Simulation summary

IrPdSi2 in #25
functional: PET-OMat-S (machine-learned potential)
isotropic shear modulus μ (Hill approximation): 66.34 GPa
aggregate Young's modulus Y (VRH): 177.6 GPa
ν_VRH: 0.339
longitudinal acoustic velocity (polycrystalline average): 5.102 km/s
vt (polycrystal): 2.519 km/s
θD from the mean sound velocity: 348.6 K

CaZn2Sb2 in #164, 2 GPa
functional: DFT (PBEsol)
atomic volume: 24 Å³/atom
lab value: CaZn2Sb2 (P-3m1) at ambient pressure: volume 25.50 Å³/atom (diffraction)

WPI, two-dimensional structure, isotropic in-plane strain of +3%
functional: r2SCAN meta-GGA
remark: without LO-TO splitting
highest optical phonon frequency at Γ: 311 cm^-1

V2Se5 in #10, 3 GPa
functional: PET-OMat-S (machine-learned potential)
H − H(I4/mmm): -302.0 meV per atom

Al3As2Sb in Imm2, +2.4% uniaxial strain along [100]
functional: DFT-LDA
softest optical mode frequency at q = 0 (negative if unstable): 77.55 cm^-1

K2Se3 in Cmc21, -2% biaxial strain in the (010) plane
functional: DFT (PBE)
atomic volume: 31 Å³/atom
lab value: unstrained K2Se3 (Cmc21): volume 30.89 Å³/atom (diffraction)

CoNi2Sn6 in #139
functional: DFT (PBE)
calculated band gap: 0.0 eV

ScIn2N3 in #156
functional: PW91
CBM effective mass: 0.14 m_e